compound & functional & V/N [Å^3/atom] & observed \\
\hline
vacancy-ordered double perovskite caesium hafnium iodide & SevenNet-0 (machine-learned potential) & 47.9 & volume = 43.46 Å³/atom (diffraction) \\